DFT results

formula & symmetry & theory & volume per atom [Å3/atom] & measured \\
\hline
AgHg2BSe4 & I-4 & optB88-vdW & 25.1 & - \\
Cu4Al4S4Te3Se & Pm & PET-MAD-S 1.6 (machine-learned potential) & 21.9 & - \\
RbCo2Se2 & I4/mmm & MACE-MPA-0 (machine-learned potential) & 21.5 & - \\
Sr2Ni4MgZn5 & Cmmm & r2SCAN meta-GGA & 17.0 & - \\
Sr3Bi2 & P-3m1 & DFT (PBEsol) & 39.2 & - \\
Pd3S2 & R32 & PET-MAD-S 1.6 (machine-learned potential) & 17.4 & - \\
Pt2CoCu4 & C2/m & EAM (force field) & 12.3 & - \\
Cs2TeCl4Br2 & I4/mmm & r2SCAN meta-GGA & 34.5 & - \\
SrAu2Zn2 & I4/mmm & DFT (PBEsol) & 20.8 & - \\
NaCl-type SrSe & - & SevenNet-0 (machine-learned potential) & 31.3 & volume = 30.23 Å³/atom (diffraction) \\
Nb4CrSi3 & I4/mcm & r2SCAN meta-GGA & 15.0 & - \\
Ag7Cu3 & Amm2 & PET-OMAD-S (machine-learned potential) & 15.1 & - \\
La2PbI2 & R-3m & HSE06+D3 & 41.0 & - \\
β-Al2TiO5 & Cmcm & r2SCAN meta-GGA & 10.2 & - \\
InS & I4/mcm & PET-MAD-S 1.6 (machine-learned potential) & 25.6 & InS (Pnnm): volume = 23.29 Å³/atom (diffraction) \\
CoPtB2 & C2/m & SG4 & 9.1 & - \\